When Hg3Mg5S5Se3 [P3m1] is calculated with GGA-PBEsol, the atomic volume is 24.8 Å3/atom. We ran r²SCAN on MgCu2SiS2Te2 [C2] and found that its atomic volume is 22.8 Å3/atom. When LaMoN3 [Pmc21] is calculated with LAK, the atomic volume is 14.9 Å3/atom. We ran r2SCAN+SOC on tantalum digermanide [I4/mmm] and found that its atomic volume is 16.1 Å3/atom. Experimentally, TaGe2 (P6222) has a volume of 15.79 Å³/atom (diffraction). When TlCdFCl2 [P21/m] is calculated with rev-vdW-DF2, the atomic volume is 25.1 Å3/atom. When RbBrF [I4/mmm] is calculated with AM05, the atomic volume is 27.3 Å3/atom. We ran r2SCAN+D3(BJ) on I4BrCl [P1] and found that its atomic volume is 40.9 Å3/atom. When NaGdSe2 [R-3m] (biaxial ε_∥ = -1.6%, (0001) plane) is calculated with PET-OMat-S (machine-learned potential), the atomic volume is 26.1 Å3/atom. When Cd5S2Se2Te [I-4m2] is calculated with Stillinger-Weber (force field), the atomic volume is 27.6 Å3/atom. We ran HSE on K2ZnGeCl6 [R3] and found that its atomic volume is 34.1 Å3/atom. When Rb2PbSb2 [Ibam] is calculated with HISS, the atomic volume is 45.1 Å3/atom. When Al4As2PSb [I-4] is calculated with GFN1-xTB (tight binding), the atomic volume is 22.3 Å3/atom.